DFT results

revM11 run on InAl5P6 in R3, lattice parameters set to InGa5P6 values finished: computed minimum direct band gap = 7.457 eV
DFT (r2SCAN) run on CuAlSnTe4 in I-4 (remark: without LO-TO splitting) finished: maximum zone-center phonon frequency (no LO-TO splitting) = 300 cm-1
DFT (LDA) run on SrCa2S3 in P-3m1 finished: mh* (harmonic average over directions) = 0.466 m_e, G_Hill = 41.62 GPa, polycrystalline Young's modulus (Hill) = 102.8 GPa, C11 = 116.0 GPa, C12 = 33.39 GPa
N12 run on Ga5PAs3Sb in R3m finished: minimum optical phonon frequency ω_min at the Γ point (imaginary modes negative) = 37.44 cm-1
DFT (r2SCAN) run on cotunnite-type calcium hydride finished: G_Hill = 35.33 GPa, polycrystalline Young's modulus (Hill) = 85.50 GPa, νH = 0.210, longitudinal sound velocity vl (polycrystalline) = 6.992 km/s, polycrystalline shear wave velocity = 4.237 km/s
hybrid DFT (HSE06) run on Sb3Al3N2As4 in P3m1 finished: formation enthalpy = 0.07 eV atom⁻¹
DFT (r2SCAN) run on Cs2AuI in Cmcm (remark: doubtful) finished: mean nearest-neighbour (NN) spacing = 3.592 Å, c-axis lattice parameter = 5.367 Å
DFT (LDA) run on TiIrRhSn in I-4m2 finished: average volume per atom = 15.2 A^3/atom
PET-MAD-S 1.6+D3(BJ) (machine-learned potential) run on Na2PdC2 in P-3m1 finished: average volume per atom = 17.4 A^3/atom
optB86b-vdW run on BaPdAgSnGe in Imm2 finished: formation enthalpy = -0.53 eV atom⁻¹
GLLB-SC run on CaGeF6 in Fm-3m (remark: doubtful) finished: mh* (harmonic average over directions) = 3.113 m_e
DFT (PBEsol) run on Si2N2O in Cmc21, +0.8% biaxial strain in the (100) plane finished: average volume per atom = 12.1 A^3/atom [measured: unstrained Si2N2O (Cmc21): volume = 11.82 Å³/atom (diffraction)]
r2SCAN+D3(BJ) run on ZrMo3S5Te3 in P3m1 finished: electronic density of states near the Fermi level (within about 0.4 eV) = 0.208 states/eV per atom, spin polarisation in the vicinity of the Fermi level = 24.73 %, maximum spin magnetic moment on a single atom = 0.341 Bohr magnetons
r2SCAN+D3(BJ) run on Sc2SnS4 in R-3m finished: crystallographic density Dx = 3.264 g/cm³, mean nearest-neighbour (NN) spacing = 2.496 Å, lattice parameter a = 3.693 Å, c-axis lattice parameter = 43.52 Å, average distance from the Sn site to its 6 nearest neighbors = 2.579 Å
DFT (PBEsol) run on MnNbPt2 in P4/mmm finished: bulk modulus K = 244 GPa
MACE-MPA-0+D3(BJ) (machine-learned potential) run on SrCaSb in I4/mmm, at 2 GPa finished: average volume per atom = 31.5 A^3/atom